B2 PdAl (Pm3̄m), under uniaxial strain of +0.5% in the [111] direction; MACE-MPA-0 (machine-learned potential); average volume per atom 14 Å³ per atom
Gd₃FeIn (Pm3̄m); PBEsol+U (remark: doubtful); average volume per atom 26 Å³ per atom
Li₆PO₅F (F4̄3m); HSE06; average volume per atom 10 Å³ per atom
Mg₂GdAg (I4/mmm), external pressure of 3 GPa; PBEsol+U; average volume per atom 20 Å³ per atom
NpAsS (P4/nmm); LDA; average volume per atom 19 Å³ per atom
V5CuOs4 (P4/mmm); PET-OMat-S (machine-learned potential); average volume per atom 14 Å³ per atom
hexagonal Al₄SiC₄, -1% (0001) biaxial strain; r²SCAN-L; average volume per atom 11 Å³ per atom; vs expt.: unstrained Al4SiC4 (P63mc): volume = 11.20 Å³/atom (298 K, diffraction)
C₁₇H₂₂B₁₀ (P1̄); r²SCAN+D3(BJ) (remark: doubtful: the cell isn't fully relaxed); average volume per atom 9 Å³ per atom; vs expt.: volume = 9.63 Å³/atom (293 K, diffraction)
SnSiO₄ (Cmmm); rigid-ion Morse (force field); average volume per atom 10 Å³ per atom
Na₆CdSn₂ (C2/m), external pressure of 2 GPa; LDA; average volume per atom 24 Å³ per atom
C23H12F3NO6S4 (P-1); rVV10; average volume per atom 11 Å³ per atom; vs expt.: volume = 12.19 Å³/atom (300 K, diffraction)
SbCl₅ (P6₃/mmc), external pressure of 1 GPa; rev-vdW-DF2; average volume per atom 29 Å³ per atom; vs expt.: SbCl5 (P63/mmc) at ambient pressure: volume = 31.50 Å³/atom (diffraction)
TaNb₂Mn₃ (I4/mmm); BEEF-vdW; average volume per atom 14 Å³ per atom
Nb₇Co (Im3̄m); r²SCAN+rVV10; average volume per atom 17 Å³ per atom
Pb₃ZnS₄ (Pmn2₁); r2SCAN; average volume per atom 25 Å³ per atom
Mn₂IrRh₂PtAl₂ (P4̄m2), P4̄m2-type order, 100% pairs of dissimilar atoms; r²SCAN+rVV10; average volume per atom 14 Å³ per atom
WMnFeGa (F4̄3m); MACE-MPA-0 (machine-learned potential); average volume per atom 13 Å³ per atom
In₆GaP₆Sb (R3m); r2SCAN; average volume per atom 26 Å³ per atom
1T-TiSe₂, under uniaxial strain of -1.5% in the [11̄00] direction; r²SCAN+D3(BJ); average volume per atom 22 Å³ per atom; vs expt.: unstrained TiSe2 (P-3m1): volume = 21.80 Å³/atom (diffraction)
Sn3SeTe2 (P-3m1); vdW-DF3-opt2; average volume per atom 30 Å³ per atom
NiVO₃ (R3̄); MACE-MPA-0 (machine-learned potential); average volume per atom 10 Å³ per atom
pyrochlore PbSnO₃, external pressure of 4 GPa; PBEsol; average volume per atom 15 Å³ per atom; vs expt.: PbSnO3 (Fd-3m) at ambient pressure: volume = 15.39 Å³/atom (diffraction)
Pt2In3 (P-3m1); PET-OMat-S (machine-learned potential); average volume per atom 21 Å³ per atom
ScTe (P6₃/mmc); HSE06; average volume per atom 25 Å³ per atom; vs expt.: volume = 24.71 Å³/atom (293 K, diffraction)